When Y2PtGa (space group Amm2) is calculated with HSE06, the volume is 23 Å³ per atom.

We ran PBEsol on W4VN5 (space group P-6m2) and found that its volume is 10 Å³ per atom.

When SnMg3Te4 (space group I-42m, #121) is calculated with LDA, the volume is 36 Å³ per atom.

We ran HSE06 on Ag2Cu (space group P4/nmm) and found that its volume is 16 Å³ per atom.

When Li3AlP2 (space group Ibam) is calculated with r²SCAN+SOC, the volume is 16 Å³ per atom.

When Ag ((110) biaxial strain, ε = -0.75%) is calculated with EAM (force field), the volume is 17 Å³ per atom. Experimentally, unstrained Ag (Fm-3m) has a volume of 16.87 Å³/atom (diffraction).

We ran r2SCAN on OsLaGe3 (space group I4mm, #107) and found that its volume is 20 Å³ per atom.

We ran PBEsol on PbV2O6 (space group C222) and found that its volume is 15 Å³ per atom.

When ZnCdMg2Se4 (space group P-4m2, #115) is calculated with MACE-MPA-0 (machine-learned potential), the volume is 27 Å³ per atom.

When CrB-type NbB is calculated with LDA, the volume is 11 Å³ per atom. Experiment gives it a volume of 11.39 Å³/atom (diffraction).

We ran MACE-MPA-0 (machine-learned potential) on AlNi6Zr (space group P4/mmm, #123) and found that its volume is 12 Å³ per atom.

We ran B1WC on Al4ScP5 (space group I-4, #82) and found that its volume is 21 Å³ per atom.

We ran r2SCAN on Mo3AsP2 (space group R32, #155) and found that its volume is 15 Å³ per atom.

When Al8NP7 (space group P-4m2) is calculated with r²SCAN+D4, the volume is 19 Å³ per atom.

When CuNi2Mo (space group P4/mmm, #123) is calculated with PET-OMat-S (machine-learned potential), the volume is 12 Å³ per atom.

We ran PBEsol on Ga5N4Sb (space group Imm2, #44) and found that its volume is 14 Å³ per atom.

When AlY2C (space group R-3m, #166) is calculated with r²SCAN+SOC, the volume is 22 Å³ per atom.

When Zn5Hg2S5Te2 (space group R3m, #160) is calculated with r2SCAN, the volume is 24 Å³ per atom.

We ran r2SCAN on L12 Fe3Ge ([111] axis strained uniaxially by -2%) and found that its volume is 12 Å³ per atom. Measurements on unstrained Fe3Ge (P63/mmc) find a volume of 12.21 Å³/atom (diffraction).

We ran PET-OMat-S (machine-learned potential) on Pt2CuIn (space group I4/mmm) and found that its volume is 16 Å³ per atom.

We ran HSE06 on NiPt2Co (space group C2/m, #12) and found that its volume is 14 Å³ per atom.

We ran B3LYP+SOC on MoAl2Ba3O9 (space group P-3m1, #164) and found that its volume is 13 Å³ per atom.

When PtAl3Mo4 (space group Fmm2, #42) is calculated with SevenNet-l3i5 (machine-learned potential), the volume is 15 Å³ per atom.

We ran r²SCAN+SOC on AuPt (space group P-3m1, #164) and found that its volume is 16 Å³ per atom.